PBE+D4 run on ordered BiSb2Te2.5Se0.5 (No. 156) finished: calculated band-gap energy = 0.00 eV
PBE run on Ta (Im-3m), (110) surface, 9.4 Å film finished: density of electronic states g(E) within roughly 0.2 eV on either side of the Fermi level = 1.326 states/eV per atom
PBE run on Na2TaNbO6 (R3) finished: electron effective mass = 0.73 m0
PBEsol run on rhombohedral BaTiO3 (R3m), Zr substituting for Ti, under +1% of biaxial strain in the (0001) plane, 1 in 7 finished: lattice constant a = 5.706 Å, cell length c = 6.977 Å, average distance from the impurity site to the 3 nearest atoms = 2.051 Å, relative change in volume per atom = 0.781 %
MACE-MPA-0 (machine-learned potential) run on ordered Cd0.5Zn0.5SnO3 (No. 146) finished: volume per atom = 12.7 Å³/atom
WC run on LuF3 (No. 164), (11-20)-oriented surface, slab thickness = 5.8 Å finished: γ_surf = 0.58 J m⁻²
PBEsol run on AlGaInP3 (No. 156), (11-20)-oriented surface, slab thickness = 7.9 Å finished: average nearest-neighbor distance = 2.365 Å, z_max − z_min of the slab's atomic positions = 6.777 Å, shortest interatomic distance d_min = 2.323 Å
MACE-MPA-0+D3(BJ) (machine-learned potential) run on In3Ga2P2As3 (R3m) finished: min. optical phonon freq. at Γ (imag. as negative) = 32.66 cm^-1
PBE run on ordered Cd0.25Mg0.75Se (No. 215) finished: maximum phonon frequency at Γ (simulation cell) = 289.9 cm^-1
LDA run on simple cubic Ge, (001)-oriented surface, slab thickness = 10.8 Å finished: density of electronic states g(E) within roughly 0.2 eV on either side of the Fermi level = 0.469 states/eV per atom
LDA run on HfTe2 (No. 186), free-standing 2D crystal, 2-layer slab (remark: doubtful) finished: work function = 5.00 eV
LDA run on C (No. 166), free-standing 2D crystal, 4-layer slab finished: work function = 4.72 eV [measured: C (graphene, P63/mmc): work function = 4.5 eV (monolayer, UPS)]
MACE-MPA-0 (machine-learned potential) run on ordered Si0.5Ge0.5 (No. 186), substitutional indium on the silicon site (InSi) (site 2 of 2), 1/16 substitution finished: substitution energy = 0.84 eV
SevenNet-l3i5 (machine-learned potential) run on PbZnPd6 (No. 123), substitutional cadmium on the lead site (CdPb), 1/4 substitution finished: substitution energy = 0.03 eV
PBE run on SnSeS, (110) film, about 8 Å thick ({100} on the underlying cubic axes) finished: ionization energy = 5.91 eV
PBE+D3(BJ) run on ordered Hf0.75Zr0.25S0.25Se1.75 (No. 8) (remark: doubtful: the gap is so narrow that the bands may be inverted) finished: direction-averaged hole mass mh (harmonic mean) = 0.285 m0